rVV10 run on Sr3Ca3CoCu2Al3 [Cm] finished: N(E) within ~0.4 eV of E_F = 0.911 states/eV per atom
HSE06 run on MgLa2InN [P4/mmm] finished: N(E) within ~0.2 eV of E_F = 0.193 states/eV per atom, polycrystalline shear modulus in the Voigt-Reuss-Hill approximation = 46.87 GPa, E_Hill = 115.5 GPa, elastic stiffness constant C11 = 146.1 GPa, elastic stiffness constant C12 = 28.84 GPa, elastic stiffness constant C13 = 53.64 GPa
N12-SX run on ordered Mg₀.₅Cd₀.₅Ag [Fm3̄m, #225] finished: N(E) within ~0.2 eV of E_F = 0.236 states/eV per atom, mean Fermi speed = 15.42 10⁵ m/s
HSE06 run on Ta₃Cr₅ [P4/mmm, #123] finished: N(E) within ~0.2 eV of E_F = 0.450 states/eV per atom
optB88-vdW run on MoCo₂B₄ [Immm, #71] finished: average volume per atom = 8.3 Å³/atom [expt.: volume = 8.34 Å³/atom (diffraction)]
HSE06 run on Ag₂CdGeS₄ [I4̄2m, #121], -1% uniaxial strain along [100] finished: average volume per atom = 23.2 Å³/atom
r2SCANh run on Cu₂ZnTiS₂Se₂ [Fmm2, #42] finished: average volume per atom = 20.3 Å³/atom
r2SCAN run on Ti₄ZrN₄ [I4/m, #87], -3% biaxial strain in the (001) plane finished: lowest Γ-point phonon frequency excluding acoustic modes (imaginary reported as negative) = 200.1 cm⁻¹
vdW-DF-cx run on HgSc₂SeTe₃ [P1, #1] finished: average volume per atom = 33.2 Å³/atom
PBEsol run on R-Nb₂O₅ [C2/m, #12] (remark: without LO-TO splitting) finished: top zone-centre optical mode = 813 cm⁻¹ [expt.: highest zone-centre phonon = 995 cm⁻¹ (N, 298 K)]
LDA run on ZnGeP₂ [I4̄2d, #122], on the lattice of ZnGeAs2 finished: lowest Γ-point phonon frequency excluding acoustic modes (imaginary reported as negative) = 101.5 cm⁻¹
PBEsol run on SiN₃Cl [P2₁/m, #11] finished: ⟨d_NN⟩ (Si site, 9-fold coordination) = 2.796 Å